First-principles data

Compound; Symmetry; Case; Functional; Remark; Result; expt.
ZnTe; P6₃mc; -; DD-RSH-CAM with spin-orbit coupling; -; theoretical DD-RSH-CAM minimum direct gap minus fundamental gap 0.00 eV; -
RaBiO₅B; P-62c; neutral vacancy on the boron sublattice (VB), B-rich; r2SCAN meta-GGA; -; formation energy 9.14 eV; -
BaZn₃N₃H₆ClF₄; P1; -; r2SCAN meta-GGA; -; ΔE_f -1.42 eV per atom; -
AlGaCu₂Te₄; Pmn2₁; -; r²SCAN+rVV10; -; net magnetic moment μ 0.00 μB per atom; -
Co₁₄Er₆CaBaSi₁₄; Pmma; -; r2SCAN meta-GGA; -; ΔE_f -0.72 eV per atom; -
Ir₉La₄B₂; P-3m1; (10-12) slab; r²SCAN+rVV10; -; surface energy γ 2.19 J/m2; -
USbO5; C2/c; -; r²SCAN+U; -; "maximum local magnetic moment 0.84 Bohr magnetons; μ_0M_s 0.00 T; energy of the lowest non-ferromagnetic order relative to the ferromagnetic state -1 meV per magnetic atom"; -
Sc₇Y₃O₁₄; Cm; (0 0 1) slab; DFT (PBEsol); -; surface energy γ 1.06 J/m2; -
MoNb₇IrTi₇La₈O₄₈; P1; -; r²SCANh; -; theoretical band gap 2.06 eV; -
Ta₂₉AsN₅₀; Cm; (1 3 0) slab; r2SCAN meta-GGA; -; surface energy γ 1.55 J/m2; -
Al₂GaCuLi₂Ge₆N₁₂; Pc; -; r2SCAN meta-GGA; -; "density ρ 5.11 g/cc; decomposition energy (negative if stable) 21 meV per atom; cohesive energy (E_coh) 4.65 eV per atom"; -
Hg2Mn3O8; C2/m; -; r²SCAN+U; -; "density ρ 7.57 g/cc; decomposition energy (negative if stable) -6 meV per atom"; -
Mn₂Si₄O₁₁; P-1; -; r²SCAN+U+rVV10; -; net magnetic moment μ 0.00 μB per atom; -
NbBC; Cmcm; -; r2SCAN meta-GGA; -; ΔE_f -0.36 eV per atom; -
Be₆CsSi₉P₁₅; Cm; -; r²SCAN+rVV10; -; volume 18.2 Å³ per atom; -
Lu3Ga5O12; Ia-3d; -; HSE06 hybrid DFT; -; theoretical smallest direct band-gap energy E_g,dir 5.21 eV; optical gap 5.53 eV (295 K, absorption onset)
Zr₈ON₈; P3m1; -; r2SCAN meta-GGA; -; net magnetic moment μ 0.00 μB per atom; -
Cd₃V₆C₄; P-31m; (0001) slab; r2SCAN meta-GGA; -; WF 4.41 eV; -
MgCs₂GeTe₂Se₂; Cc; -; HSE06+D3; -; volume 35.4 Å³ per atom; -
Th₂Ac₂O₇; Fd-3m; (1 1 1) slab; r²SCAN+rVV10; -; surface energy γ 0.92 J/m2; -
RbZr2S3; P-3m1; -; r2SCAN meta-GGA; -; volume 21.9 Å³ per atom; -
Pt₂Mo; Immm; -; r²SCAN with the RPA's correction; -; average E_f of a set of vacancies after RPA correction 2.27 eV; -
Zn₂BiLi₃O₆; C2/m; (1 1 0) slab; r²SCAN+rVV10; -; surface energy γ 1.10 J/m2; -
BaPr2Lu2O7; Cmc21; (100) surface, against: Si; r²SCAN+rVV10; "from the mean of two faces 0.5 eV apart; 4f levels left out"; "ionization energy (IE) calculated with a semilocal XC functional 3.80 eV; semilocal electron affinity χ = E_vac − E_C -0.42 eV"; -